compound  symmetry  case  functional  remark  result  measured
Sr$_2$CaNi$_3$Si$_6$  C2/m  -  AM05  -  calculated E$_g$ 0.00 eV  -
GaAl2P2Sb  I-4m2  -  PBEsol  -  average electron effective mass 0.36 m₀  -
Mg$_2$CdZn$_3$Se$_6$  P3m1  on the lattice of Mg2CdZn3S6  r²SCAN0  -  calculated E$_g$ 3.83 eV  -
BaSb$_2$As$_2$O$_{11}$  R-3m  -  r²SCAN+D3(BJ)  -  average electron effective mass 0.37 m₀  -
TaTi$_3$Si$_4$  Pm  -  r2SCAN  -  calculated E$_g$ 0.00 eV  -
TaWS$_4$  P-6m2  -  rVV10  -  enthalpy of formation -1.01 eV atom⁻¹  -
red zinc diphosphide  -  +3% shear strain between [001] and [100]  r²SCAN+D3(BJ)  -  average ε$_∞$ 9.031; directionally averaged long-wavelength refractive index 3.005  unstrained ZnP2 (P41212): refractive index = 3.28 (single crystal, at 632.8 nm, in the basal plane, 293 K)
In$_2$Te$_5$ (diindium pentatelluride)  I4/m  -  DD-PBE0  -  calculated E$_g$ 1.43 eV  -
NbPd2  Immm  -  r²SCAN+rVV10  -  density of states within about 0.2 eV of the Fermi energy 0.594 states/eV per atom; ⟨v$_F$⟩ 5.698 10⁵ m/s  -
Ru3ZnSiGe  I4/mmm  -  r2SCAN  doubtful: the cell and its end members may not have kept one structure  mixing energy relative to Ru$_3$ZnSi$_2$ and Ru$_3$ZnGe$_2$ in the P4/mmm structure 15.55 meV atom⁻¹  -
MgCdHgZnO$_4$  Cm  -  SCAN  doubtful: the gap is so narrow that the bands may be crossed or inverted  calculated E$_g$ 0.13 eV  -
ScGaTe$_3$  Cmc2$_1$  -  r²SCAN+D3(BJ)  -  volume 31.1 Å^3/atom  -
tetragonal Ba₂HFI₂  P4̄m2  -  r2SCAN  -  enthalpy of formation -2.40 eV atom⁻¹  -
Cs2LaBiS4  P2/m  -  HSE06  -  calculated E$_g$ 2.57 eV  -
HfTiSe$_2$Te$_2$  Pm  +1.5% biaxial strain in the (100) plane  LDA  -  density of states within about 0.2 eV of the Fermi energy 0.346 states/eV per atom  -
MoIrPt$_8$  P4/m  -  LDA  -  density of states within about 0.4 eV of the Fermi energy 0.992 states/eV per atom  -
Na$_2$PbHgCl$_6$  R3  +1.5% uniaxial strain along [1-100], other dimensions held  PBEsol  without LO-TO splitting  top zone-centre optical mode 235 cm-1  -
RbCd$_4$P$_2$Bi  R-3m  -  HSEsol+SOC  -  calculated E$_g$ 0.00 eV  -
PtNiGe2  Pmc21  -  r2SCAN  -  volume 14.9 Å^3/atom  -
AlGa2P2Sb  Cm  +2% biaxial strain in the (100) plane  AM05  -  volume 23.5 Å^3/atom  -
HfZrO$_4$ (hafnium zirconate)  Pmmn  -  TASK  -  calculated E$_g$ 5.44 eV  -
CoNi$_2$Ga  P4/mmm  -1% uniaxial strain along [001]  PBEsol  -  min. optical phonon freq. at Γ (imag. as negative) 167.6 cm-1  -
LaPdNi$_4$  Cmmm  -  MACE-MPA-0 (machine-learned potential)  -  min. optical phonon freq. at Γ (imag. as negative) 72.63 cm-1  -
PtAl4  I4/mmm  -  MS1  -  enthalpy of formation -0.44 eV atom⁻¹  -